| Compound | Space group | Case | measured | Method | Remark | Result |
|---|---|---|---|---|---|---|
| chalcopyrite MgGeAs2 | - | - | - | PBEsol on HSE06 bands + spin-orbit coupling | - | 300 K electron mobility averaged over x, y and z 3218 cm² V⁻¹ s⁻¹; basal-plane electron mobility at 300 K 3147 cm² V⁻¹ s⁻¹; electron mobility along the c axis at 300 K 3359 cm² V⁻¹ s⁻¹; μp at 300 K (isotropic average) 473.9 cm² V⁻¹ s⁻¹; mobility of holes parallel to the basal plane at T = 300 K 346.8 cm² V⁻¹ s⁻¹; hole mobility μh along [001] at 300 K 728.3 cm² V⁻¹ s⁻¹ |
| 4H-SnS2 | P6_3mc, no. 186 | shear strain of +1.12% between the [1-100] and [0001] directions | SnS2 (P-3m1): electron mobility 18 cm²/(V s) (Hall mobility, n-type) | PBEsol on HSE06 bands + spin-orbit coupling | - | 300 K electron mobility averaged over x, y and z 90.19 cm² V⁻¹ s⁻¹ |
| zinc blende SiGe | F-43m, no. 216 | at 3 gigapascals | - | PBEsol on HSE06 bands + spin-orbit coupling | - | 300 K electron mobility averaged over x, y and z 975.2 cm² V⁻¹ s⁻¹; μp at 300 K (isotropic average) 1487 cm² V⁻¹ s⁻¹ |
| chalcopyrite ZnGeN2 | - | +0.5% biaxial strain parallel to (001) | ZnGeN2 (phase not stated): electron mobility 17 cm²/(V s) (highest obtained, unintentionally n-type, defective film on sapphire) | PBEsol on HSE06 bands + spin-orbit coupling | - | 300 K electron mobility averaged over x, y and z 1112 cm² V⁻¹ s⁻¹; electron mobility at 300 K averaged over directions in the strained plane 1078 cm² V⁻¹ s⁻¹; mobility of electrons along the normal to the strained plane at T = 300 K 1179 cm² V⁻¹ s⁻¹; μp at 300 K (isotropic average) 105.2 cm² V⁻¹ s⁻¹; average hole mobility in the strained plane at 300 K 80.50 cm² V⁻¹ s⁻¹; out-of-plane hole mobility at 300 K (normal to the strain plane) 154.6 cm² V⁻¹ s⁻¹ |
| CsLiZn2P2 | P-3m1, no. 164 | - | - | PBEsol on HSE06 bands + spin-orbit coupling | - | 300 K electron mobility averaged over x, y and z 14.19 cm² V⁻¹ s⁻¹; basal-plane electron mobility at 300 K 19.85 cm² V⁻¹ s⁻¹; electron mobility along the c axis at 300 K 2.860 cm² V⁻¹ s⁻¹; μp at 300 K (isotropic average) 43.62 cm² V⁻¹ s⁻¹; mobility of holes parallel to the basal plane at T = 300 K 63.13 cm² V⁻¹ s⁻¹; hole mobility μh along [001] at 300 K 4.580 cm² V⁻¹ s⁻¹ |
| Li3N | Pm-3m, no. 221 | -2% strain applied along the [001] axis | - | PBEsol on HSE06 bands + spin-orbit coupling | - | 300 K electron mobility averaged over x, y and z 496.9 cm² V⁻¹ s⁻¹; electron mobility μe in the loading direction at T = 300 K 496.6 cm² V⁻¹ s⁻¹; average electron mobility perpendicular to the stress at 300 K 497.0 cm² V⁻¹ s⁻¹; μp at 300 K (isotropic average) 32.68 cm² V⁻¹ s⁻¹; hole mobility along the stress direction at 300 K 29.86 cm² V⁻¹ s⁻¹; average hole mobility perpendicular to the stress at 300 K 34.09 cm² V⁻¹ s⁻¹ |
| ZnGeO3 | Amm2 | +3% uniaxial strain along [010] | - | PBEsol on HSE06 bands + spin-orbit coupling | - | 300 K electron mobility averaged over x, y and z 137.2 cm² V⁻¹ s⁻¹; electron mobility μe in the loading direction at T = 300 K 132.4 cm² V⁻¹ s⁻¹; average electron mobility perpendicular to the stress at 300 K 139.5 cm² V⁻¹ s⁻¹ |
| Sc2InGaN4 | P2/m, no. 10 | - | - | PBEsol on HSE06 bands + spin-orbit coupling | doubtful | 300 K electron mobility averaged over x, y and z 133.3 cm² V⁻¹ s⁻¹; electron mobility at 300 K averaged over directions in the strained plane 145.2 cm² V⁻¹ s⁻¹; mobility of electrons along the normal to the strained plane at T = 300 K 109.3 cm² V⁻¹ s⁻¹; μp at 300 K (isotropic average) 80.69 cm² V⁻¹ s⁻¹; average hole mobility in the strained plane at 300 K 76.15 cm² V⁻¹ s⁻¹; out-of-plane hole mobility at 300 K (normal to the strain plane) 89.78 cm² V⁻¹ s⁻¹ |
| Sc2SSe2 | Immm, no. 71 | - | - | PBEsol on HSE06 bands + spin-orbit coupling | - | 300 K electron mobility averaged over x, y and z 89.68 cm² V⁻¹ s⁻¹; μp at 300 K (isotropic average) 145.8 cm² V⁻¹ s⁻¹ |
| NaGaPH | P3m1, no. 156 | - | - | PBEsol on HSE06 bands + spin-orbit coupling | - | 300 K electron mobility averaged over x, y and z 141.9 cm² V⁻¹ s⁻¹; basal-plane electron mobility at 300 K 170.2 cm² V⁻¹ s⁻¹; electron mobility along the c axis at 300 K 85.44 cm² V⁻¹ s⁻¹; μp at 300 K (isotropic average) 40.74 cm² V⁻¹ s⁻¹; mobility of holes parallel to the basal plane at T = 300 K 60.63 cm² V⁻¹ s⁻¹ |
| AlBN2 | P-4m2, no. 115 | at 4 gigapascals | - | PBEsol on HSE06 bands + spin-orbit coupling | - | 300 K electron mobility averaged over x, y and z 467.2 cm² V⁻¹ s⁻¹; basal-plane electron mobility at 300 K 466.3 cm² V⁻¹ s⁻¹; electron mobility along the c axis at 300 K 468.8 cm² V⁻¹ s⁻¹ |
| Cd2SeTe | R3m | +1% uniaxial strain along [0001] | - | PBEsol on HSE06 bands + spin-orbit coupling | - | 300 K electron mobility averaged over x, y and z 948.8 cm² V⁻¹ s⁻¹; electron mobility μe in the loading direction at T = 300 K 978.3 cm² V⁻¹ s⁻¹; average electron mobility perpendicular to the stress at 300 K 934.0 cm² V⁻¹ s⁻¹; μp at 300 K (isotropic average) 117.2 cm² V⁻¹ s⁻¹; hole mobility along the stress direction at 300 K 26.05 cm² V⁻¹ s⁻¹; average hole mobility perpendicular to the stress at 300 K 162.8 cm² V⁻¹ s⁻¹ |
| LiAuH2 | R-3m | +1.5% uniaxial strain along [0001] | - | PBEsol on HSE06 bands + spin-orbit coupling | - | 300 K electron mobility averaged over x, y and z 1412 cm² V⁻¹ s⁻¹; electron mobility μe in the loading direction at T = 300 K 341.8 cm² V⁻¹ s⁻¹; average electron mobility perpendicular to the stress at 300 K 1948 cm² V⁻¹ s⁻¹ |
| SiSn | Imm2 | - | - | PBEsol on HSE06 bands + spin-orbit coupling | doubtful | 300 K electron mobility averaged over x, y and z 3214 cm² V⁻¹ s⁻¹; electron mobility μe in the loading direction at T = 300 K 4140 cm² V⁻¹ s⁻¹ |
| ZnIn2SnN4 | I-4 | - | - | PBEsol on HSE06 bands + spin-orbit coupling | - | 300 K electron mobility averaged over x, y and z 3813 cm² V⁻¹ s⁻¹; basal-plane electron mobility at 300 K 3851 cm² V⁻¹ s⁻¹; electron mobility along the c axis at 300 K 3737 cm² V⁻¹ s⁻¹; μp at 300 K (isotropic average) 64.29 cm² V⁻¹ s⁻¹; mobility of holes parallel to the basal plane at T = 300 K 64.17 cm² V⁻¹ s⁻¹; hole mobility μh along [001] at 300 K 64.53 cm² V⁻¹ s⁻¹ |
| Ge3Si5 | P-4m2, no. 115 | +1.2% biaxial strain parallel to (110) | - | PBEsol on HSE06 bands + spin-orbit coupling | - | 300 K electron mobility averaged over x, y and z 1020 cm² V⁻¹ s⁻¹; electron mobility at 300 K averaged over directions in the strained plane 1450 cm² V⁻¹ s⁻¹; mobility of electrons along the normal to the strained plane at T = 300 K 161.0 cm² V⁻¹ s⁻¹; μp at 300 K (isotropic average) 4840 cm² V⁻¹ s⁻¹; average hole mobility in the strained plane at 300 K 4388 cm² V⁻¹ s⁻¹; out-of-plane hole mobility at 300 K (normal to the strain plane) 5744 cm² V⁻¹ s⁻¹ |
| ScGa2AlN4 | Cmmm, no. 65 | +2% biaxial strain parallel to (010) | - | PBEsol on HSE06 bands + spin-orbit coupling | - | 300 K electron mobility averaged over x, y and z 577.2 cm² V⁻¹ s⁻¹; electron mobility at 300 K averaged over directions in the strained plane 541.9 cm² V⁻¹ s⁻¹; mobility of electrons along the normal to the strained plane at T = 300 K 647.9 cm² V⁻¹ s⁻¹ |
| NaIrSSe | R3m, no. 160 | - | - | PBEsol on HSE06 bands + spin-orbit coupling | - | 300 K electron mobility averaged over x, y and z 192.0 cm² V⁻¹ s⁻¹; basal-plane electron mobility at 300 K 225.8 cm² V⁻¹ s⁻¹; electron mobility along the c axis at 300 K 124.3 cm² V⁻¹ s⁻¹; μp at 300 K (isotropic average) 21.62 cm² V⁻¹ s⁻¹; mobility of holes parallel to the basal plane at T = 300 K 26.61 cm² V⁻¹ s⁻¹; hole mobility μh along [001] at 300 K 11.65 cm² V⁻¹ s⁻¹ |
| GaAlTeS | P3m1, no. 156 | -0.8% biaxial strain parallel to (0001) | - | PBEsol on HSE06 bands + spin-orbit coupling | - | 300 K electron mobility averaged over x, y and z 40.48 cm² V⁻¹ s⁻¹; electron mobility at 300 K averaged over directions in the strained plane 40.09 cm² V⁻¹ s⁻¹; mobility of electrons along the normal to the strained plane at T = 300 K 41.27 cm² V⁻¹ s⁻¹ |
| Sr3Se2Te | P-3m1, no. 164 | - | - | PBEsol on HSE06 bands + spin-orbit coupling | - | 300 K electron mobility averaged over x, y and z 55.17 cm² V⁻¹ s⁻¹; basal-plane electron mobility at 300 K 55.21 cm² V⁻¹ s⁻¹; electron mobility along the c axis at 300 K 55.10 cm² V⁻¹ s⁻¹ |
| Al3P2Sb | I-4m2, no. 119 | -1% biaxial strain parallel to (001) | - | PBEsol on HSE06 bands + spin-orbit coupling | - | 300 K electron mobility averaged over x, y and z 465.9 cm² V⁻¹ s⁻¹; electron mobility at 300 K averaged over directions in the strained plane 416.2 cm² V⁻¹ s⁻¹; mobility of electrons along the normal to the strained plane at T = 300 K 565.1 cm² V⁻¹ s⁻¹; μp at 300 K (isotropic average) 419.8 cm² V⁻¹ s⁻¹; average hole mobility in the strained plane at 300 K 526.3 cm² V⁻¹ s⁻¹; out-of-plane hole mobility at 300 K (normal to the strain plane) 206.8 cm² V⁻¹ s⁻¹ |
| CdGaPSe | R3m, no. 160 | - | - | PBEsol on HSE06 bands + spin-orbit coupling | - | 300 K electron mobility averaged over x, y and z 1591 cm² V⁻¹ s⁻¹; basal-plane electron mobility at 300 K 1658 cm² V⁻¹ s⁻¹; electron mobility along the c axis at 300 K 1457 cm² V⁻¹ s⁻¹; μp at 300 K (isotropic average) 148.6 cm² V⁻¹ s⁻¹; mobility of holes parallel to the basal plane at T = 300 K 190.1 cm² V⁻¹ s⁻¹; hole mobility μh along [001] at 300 K 65.51 cm² V⁻¹ s⁻¹ |
| CdS | P3_221, no. 154 | - | CdS (P63mc): electron mobility 0.03 m²/(V s) (300 K, drift mobility, intrinsic), electron mobility 265 cm²/(V s) (in the basal plane, 295 K, drift mobility, time of flight); CdS (wurtzite, P63mc): electron mobility 340 cm²/(V s) | PBEsol on HSE06 bands + spin-orbit coupling | - | 300 K electron mobility averaged over x, y and z 247.2 cm² V⁻¹ s⁻¹; basal-plane electron mobility at 300 K 238.2 cm² V⁻¹ s⁻¹; electron mobility along the c axis at 300 K 265.1 cm² V⁻¹ s⁻¹ |
| InAl3N4 | Pm, no. 6 | -1% biaxial strain parallel to (010) | - | PBEsol on HSE06 bands + spin-orbit coupling | - | 300 K electron mobility averaged over x, y and z 616.4 cm² V⁻¹ s⁻¹; electron mobility at 300 K averaged over directions in the strained plane 580.3 cm² V⁻¹ s⁻¹; mobility of electrons along the normal to the strained plane at T = 300 K 688.6 cm² V⁻¹ s⁻¹; μp at 300 K (isotropic average) 40.99 cm² V⁻¹ s⁻¹; average hole mobility in the strained plane at 300 K 16.58 cm² V⁻¹ s⁻¹; out-of-plane hole mobility at 300 K (normal to the strain plane) 89.80 cm² V⁻¹ s⁻¹ |